{"compound": "SnZr4C2Te", "space_group": "P-6m2", "method": "r²SCAN", "real dielectric function ε1(633 nm)": 2.8, "imaginary part of the relative permittivity at 633 nm": 13}
{"compound": "NaSnSbTe3", "space_group": "P3m1", "method": "r²SCAN+rVV10 shifted to the HSE06 gap", "refractive index for 589 nm light polarised normal to the c axis": 5.85, "index of refraction for c-polarized light (589 nm)": 5.70}
{"compound": "CaV2O6 (calcium metavanadate)", "space_group": "P-31m", "method": "r²SCAN", "calculated smallest direct band-gap energy Eg,dir [eV]": 2.14}
{"compound": "NbPuO6", "space_group": "R-3", "method": "HSE06", "calculated smallest direct band-gap energy Eg,dir [eV]": 2.42}
{"compound": "Pd2Si (dipalladium silicide)", "space_group": "P4/nmm", "method": "r²SCAN", "plasma frequency [eV]": 3.66, "Fermi velocity vF (rms) [×10⁵ m/s]": 7.73, "ρ0 × λ [×10⁻¹⁶ Ω m²]": 29.4, "minimum plasma frequency [eV]": 3.41, "max. plasma freq. [eV]": 3.78, "ρλ product along the best axis [×10⁻¹⁶ Ω m²]": 27.1, "measured": "Pd2Si (P-62m): plasma energy = 2.8 eV (Drude fit to optical constants)"}
{"compound": "YAl", "space_group": "Pm-3m", "method": "r²SCAN", "ħω_p (intraband, unscreened) [eV]": 3.77, "lowest plasmon energy ħω_pl [eV]": 13.70, "onset of interband transitions [eV]": 0.43, "quasi-static Q_LSPR (−ε1/ε2) at 633 nm": 0.05, "solar absorptance αs (opaque) [%]": 42, "visible light transmittance of a 10 nm film [%]": 15}
{"compound": "SnY6Si2Te3", "space_group": "C2/m", "method": "r²SCAN+rVV10", "orbital-resolved DOS at EF for Y 4d (eV⁻¹ per Y atom)": 0.17, "orbital-resolved DOS at EF for Sn 5s (eV⁻¹ per Sn atom)": 0.00, "orbital-resolved DOS at EF for Sn 5p (eV⁻¹ per Sn atom)": 0.24, "orbital-resolved DOS at EF for Si 3p (eV⁻¹ per Si atom)": 0.11, "orbital-resolved DOS at EF for Te 5s (eV⁻¹ per Te atom)": 0.001, "orbital-resolved DOS at EF for Te 5p (eV⁻¹ per Te atom)": 0.054}
{"compound": "Mg2InCr3S8", "space_group": "R-3m", "method": "HSE06", "calculated band gap [eV]": 2.69}
{"compound": "NiAg2Rb3F9", "space_group": "P-3m1", "method": "r²SCAN+U", "spin polarization at the Fermi level [%]": -100}
{"compound": "Mo8W3Ta", "space_group": "Immm", "method": "r²SCAN", "absorption cross section per unit volume of a small sphere in water from 400 to 700 nm [μm²/μm³]": 9.4, "absorption cross section per unit volume of a small sphere in water from 700 to 1350 nm [μm²/μm³]": 4.4}
{"compound": "TaHfCa2As4", "space_group": "P2/m", "method": "r²SCAN", "absorption cross section per unit volume of a small sphere in water from 400 to 700 nm [μm²/μm³]": 15, "absorption cross section per unit volume of a small sphere in water from 700 to 1350 nm [μm²/μm³]": 6.9}
{"compound": "Al3Pt2Y3", "space_group": "Pnma", "method": "r²SCAN", "V/N [Å³ per atom]": 21.3}
{"compound": "VCu", "space_group": "P21/m", "method": "r²SCAN", "orbital-resolved DOS at EF for V 3d (eV⁻¹ per V atom)": 0.73, "orbital-resolved DOS at EF for Cu 3d (eV⁻¹ per Cu atom)": 0.13}
{"compound": "IrVP", "space_group": "Pnma", "method": "r²SCAN shifted to the HSE06 gap", "refractive index na at 589 nm": 4.55, "refractive index along the b axis at 589 nm": 5.04, "index of refraction for c-polarized light (589 nm)": 5.57}
{"compound": "CoMnAs", "space_group": "P-62m", "method": "r²SCAN", "worst-axis ρ0λ [×10⁻¹⁶ Ω m²]": 25.1, "transport spin polarisation [%]": 35}
{"compound": "Co2MgRbBr8", "space_group": "P-1", "method": "r²SCAN+U+rVV10", "enthalpy of formation [eV/atom]": -1.01}